## Mg2AgGaTe4 [I-42m, No. 121]
r2SCAN meta-GGA results
a-axis lattice constant: 6.429 angstrom
cell length c: 12.46 angstrom
crystal density: 4.750 g/cc
avg. NN distance rNN: 2.698 angstrom

## Ta4Cr3 [P6/mmm, No. 191]
r2SCAN meta-GGA results
a-axis lattice constant: 4.865 angstrom
cell length c: 5.237 angstrom
crystal density: 13.61 g/cc
avg. NN distance rNN: 2.587 angstrom
minimum distance from Cr to its nearest neighbors: 2.433 angstrom
largest Cr–ligand distance in the first coordination shell: 2.433 angstrom

## K2MoOF5 [I4mm, No. 107]
HSE06 hybrid DFT results
remark: doubtful: two programs disagree under PBEsol
a-axis lattice constant: 6.050 angstrom
cell length c: 8.710 angstrom
average nearest-neighbor distance at the 12-coordinate K site: 3.061 angstrom

## beta-Al2TiO5 [Cmcm], -1.2% uniaxial strain along [010]
r2SCAN meta-GGA results
a-axis lattice constant: 3.607 angstrom
unit cell dimension b: 9.235 angstrom
cell length c: 9.683 angstrom
crystal density: 3.744 g/cc
avg. NN distance rNN: 1.844 angstrom
minimum distance from O to its nearest neighbors: 1.817 angstrom
measured: Al2TiO5 (pseudobrookite, Cmcm): a = 3.6 Å (Cmcm setting, single-crystal X-ray diffraction, on the paper's own axes); unstrained Al2TiO5 (Cmcm): density = 3.73 g/cm³ (theoretical (X-ray) density)

## Zr2RuIn [P4/mmm], at 16 GPa
r2SCAN meta-GGA results
a-axis lattice constant: 3.085 angstrom
cell length c: 7.549 angstrom
crystal density: 9.205 g/cc
avg. NN distance rNN: 2.810 angstrom
minimum distance from Ru to its nearest neighbors: 2.730 angstrom
largest Ru–ligand distance in the first coordination shell: 2.730 angstrom

## Nb2PdSi2 [Immm], +0.75% uniaxial strain along [100]
r2SCAN meta-GGA results
a-axis lattice constant: 3.798 angstrom
unit cell dimension b: 5.209 angstrom
cell length c: 7.709 angstrom
crystal density: 7.587 g/cc
avg. NN distance rNN: 2.492 angstrom
minimum distance from Nb to its nearest neighbors: 2.702 angstrom

## TaVSn2 [I4mm, No. 107], at 3 gigapascals
r2SCAN meta-GGA results
a-axis lattice constant: 3.294 angstrom
cell length c: 14.93 angstrom
crystal density: 9.626 g/cc
avg. NN distance rNN: 2.748 angstrom
minimum distance from Sn to its nearest neighbors: 2.826 angstrom
largest Sn–ligand distance in the first coordination shell: 3.294 angstrom

## Na2HOCl [P21/m, No. 11]
r2SCAN meta-GGA results
remark: doubtful: two programs disagree under PBEsol
a-axis lattice constant: 5.833 angstrom
angle between the a and c axes of the conventional cell: 102.1 deg

## Al2PAs [R3m], +2.25% biaxial strain in the (0001) plane
r2SCAN meta-GGA results
a-axis lattice constant: 4.029 angstrom
cell length c: 19.11 angstrom
crystal density: 2.965 g/cc
avg. NN distance rNN: 2.410 angstrom
minimum distance from P to its nearest neighbors: 2.373 angstrom
largest P–ligand distance in the first coordination shell: 2.435 angstrom

## InAl3N4 [Amm2, No. 38]
r2SCAN meta-GGA results
a-axis lattice constant: 3.192 angstrom
unit cell dimension b: 6.420 angstrom
cell length c: 9.076 angstrom
crystal density: 4.495 g/cc
avg. NN distance rNN: 1.917 angstrom
minimum distance from N to its nearest neighbors: 1.852 angstrom

## magnesium selenide [R3m, No. 160]
r2SCAN meta-GGA results
a-axis lattice constant: 4.216 angstrom
cell length c: 30.75 angstrom
crystal density: 3.261 g/cc
avg. NN distance rNN: 2.574 angstrom
minimum distance from Se to its nearest neighbors: 2.572 angstrom
largest Se–ligand distance in the first coordination shell: 2.582 angstrom
measured: MgSe (rock salt, Fm-3m): density = 4.21 g/cm³

## In6AlP7 [R3m, No. 160]
r2SCAN meta-GGA results
a-axis lattice constant: 4.132 angstrom
cell length c: 70.93 angstrom
crystal density: 4.430 g/cc
avg. NN distance rNN: 2.512 angstrom

## MoRu7 [Fmm2, No. 42]
r2SCAN meta-GGA results
a-axis lattice constant: 5.439 angstrom
unit cell dimension b: 8.583 angstrom
cell length c: 9.408 angstrom
crystal density: 12.15 g/cc
avg. NN distance rNN: 2.651 angstrom

## CsAlTe2 [Ama2, No. 40]
r2SCAN meta-GGA results
a-axis lattice constant: 6.690 angstrom
unit cell dimension b: 14.11 angstrom
cell length c: 7.860 angstrom
crystal density: 3.717 g/cc
avg. NN distance rNN: 2.933 angstrom

## La6IrO12 [R-3]
HSE06 hybrid DFT results
a-axis lattice constant: 10.28 angstrom
cell length c: 9.903 angstrom
crystal density: 6.694 g/cc
avg. NN distance rNN: 2.185 angstrom
minimum distance from La to its nearest neighbors: 2.326 angstrom
largest La–ligand distance in the first coordination shell: 2.759 angstrom

## SrAuIn2Ge [I4mm, No. 107]
r2SCAN meta-GGA results
a-axis lattice constant: 4.551 angstrom
cell length c: 11.89 angstrom
crystal density: 7.915 g/cc
avg. NN distance rNN: 2.813 angstrom